Calculations on IrCo2Ni (P4/mmm, #123) (at 8 gigapascals) with MACE-MPA-0 (machine-learned potential) (remark: without LO-TO splitting) yield a highest-frequency Γ mode without LO–TO splitting of 247 cm-1.

With PET-OMat-S (machine-learned potential), we obtain for MnFe2CoNi12 (R-3m, #166) (remark: without LO-TO splitting) a highest-frequency Γ mode without LO–TO splitting of 295 cm-1.

Calculations on digallium trisulfide (R-3c, #167) with MACE-MPA-0 (machine-learned potential) (remark: without LO-TO splitting) yield a highest-frequency Γ mode without LO–TO splitting of 325 cm-1. As measured, Ga2S3 (Cc) has a highest zone-centre phonon of 407 cm⁻¹ (powder, Raman scattering).

With PET-OMAD-S+D3(BJ) (machine-learned potential), we obtain for ordered Sn0.125Si0.875C (R3m, #160) (remark: without LO-TO splitting) a highest-frequency Γ mode without LO–TO splitting of 919 cm-1.